First-principles data

| compound | space group | case | theory | remark | result | expt. |
|---|---|---|---|---|---|---|
| LuCoTeSe | P3m1 | - | PET-OMat-S (machine-learned potential) | doubtful: it relaxed to a cell whose proportions differ from the given one's by over 8% | elastic constant C11 82.19 GPa; elastic constant C12 27.51 GPa; elastic constant C13 30.31 GPa; elastic constant C33 89.53 GPa; elastic constant C44 -20.60 GPa | - |
| half-Heusler BiPtLu | - | - | GGA-PBEsol | - | lattice constant a 6.578 Å; density 13.51 g/cm³; mean distance to the nearest neighbour 2.848 Å | a = 6.58 Å (half-Heusler (MgAgAs type), single crystal, X-ray diffraction) |
| GeSi4C5 | Cm | - | r²SCAN | doubtful | mean electron mass 0.30 m_e | - |
| LuAgO2 | R-3m | - | PET-MAD-S 1.6+D3(BJ) (machine-learned potential) | without LO-TO splitting | top optical phonon 498 cm-1 | - |
| GaGe | I-4m2 | same cell size and shape as SnGe | GGA-PBEsol | - | mean distance to the nearest neighbour 2.819 Å; mean distance from the Ga site to its 6 nearest neighbours 2.898 Å | - |
| ordered Hf0.25Zr0.75O2 | Amm2 | (001)-plane biaxial strain: -1% | GGA-PBE | - | mean electron mass 0.88 m_e | - |
| Sn4Ge4Te9S3 | P1 | - | HSE | - | calculated band gap 0.82 eV | - |
| InGaSe3 | R32 | - | MACE-MPA-0 (machine-learned potential) | - | shear modulus (Hill average) 6.65 GPa; Young's modulus (Hill average) 19.22 GPa; elastic constant C11 84.52 GPa; elastic constant C12 67.04 GPa; elastic constant C13 36.45 GPa; elastic constant C33 83.96 GPa | - |
| WAsBr | - | two-dimensional crystal | r²SCAN | without LO-TO splitting | top optical phonon 280 cm-1 | - |
| Cu2SbI | P3m1 | - | PBE+D3(BJ) | - | energy of formation 0.04 eV/atom | - |
| ordered CdTe0.25S0.75 | P-43m | uniaxial strain ∥ [111]: +1.6% | GGA-PBEsol | without LO-TO splitting | top optical phonon 264 cm-1 | - |
| Zn2NBr | - | two-dimensional crystal, isotropic in-plane strain of -2% | GGA-PBE | without LO-TO splitting | top optical phonon 584 cm-1 | - |
| BiNb6Sb | Pm-3 | shear strain of +1.5% between the [001] and [110] directions | PET-MAD-S 1.6 (machine-learned potential) | - | energy relative to the unstrained cell 0.918 meV/atom; shear stress 1.053 GPa | - |
| IrNi3Si4 | Pm | - | r2SCAN+rVV10 | - | volume 12.5 Å³/atom | - |
| Zn2SSe | P3m1 | - | PET-OMAD-S (machine-learned potential) | - | volume 20.8 Å³/atom | - |
| Bi2Zn3Pt3 | Pmm2 | - | WC | - | density of states within about 0.2 eV of the Fermi level 0.397 states/eV per atom | - |
| YScGa2O6 | P21/c | -3% biaxial strain in the (001) plane | GGA-PBEsol | - | mean electron mass 0.40 m_e | - |
| VLi8O6 | R-3 | (0001)-plane biaxial strain: -1% | GGA-PBE | doubtful | density of states within about 0.4 eV of the Fermi level 0.234 states/eV per atom; spin polarisation near the Fermi level 99.26 % | - |
| MnBN2 | P-6m2 | - | WC | - | density of states at the Fermi level 0.169 states/eV per atom; mean Fermi velocity 0.809 10⁵ m/s | - |
| GaInNAs | R3m | - | GGA-PBEsol | without LO-TO splitting | top optical phonon 542 cm-1 | - |
| PdSb2 | Pa-3 | - | MACE-MPA-0 (machine-learned potential) | - | lowest optical phonon at the zone centre (negative if imaginary) 54.73 cm⁻¹ | - |
| VMoS2Se2 | P3m1 | (0001)-plane biaxial strain: +3% | PBE+D3(BJ) | - | net moment 0.13 μB/atom | - |
| Ge2As2Te5 | P-3m1 | uniaxial strain ∥ [11-20]: +1% | HSE06@PBE | doubtful: the k-points may have missed a band edge, or a crossing of bands | calculated band gap 0.54 eV | - |
| ordered Ni2Si0.25Ge0.75 | P-6m2 | - | LAK | doubtful: it includes the strain energy of another functional's geometry | energy of formation -0.20 eV/atom | - |
| Ir3Rh | C2/m | +2.25% shear strain between [100] and [010] | GGA-PBEsol | - | calculated band gap 0.00 eV | - |
| Sn2HgPb2Te5 | P4mm | (001)-plane biaxial strain: +2% | GGA-PBEsol | - | volume 31.6 Å³/atom | - |
| WMoS4 | - | sheet | HSE03 | - | calculated smallest direct gap 2.215 eV | - |
| MnPSe3 | R-3 | - | DFT-LDA | doubtful | hole mass (harmonic mean over directions) 1.266 m_e | - |
| SnRbCsF6 | P3m1 | (10-10)-plane biaxial strain: +1% | PBEsol+D3(BJ) | - | calculated smallest direct gap 5.439 eV | - |
| ordered Sn0.5Si0.5O2 | Cmmm | (001)-plane biaxial strain: -1% | DFT-LDA | - | volume 9.6 Å³/atom | - |
| Ir2MgO4 | Fd-3m | (001)-plane biaxial strain: +1% | HSE06@PBE | - | calculated band gap 2.65 eV | - |
| Zr2TiN3 | P2/m | - | PET-OMat-S (machine-learned potential) | - | shear modulus (Hill average) 132.8 GPa; Young's modulus (Hill average) 336.3 GPa; Poisson's ratio (Hill average) 0.266; longitudinal speed of sound in a polycrystal 7.933 km/s; transverse speed of sound in a polycrystal 4.477 km/s; elastic Debye temperature 659.2 K | - |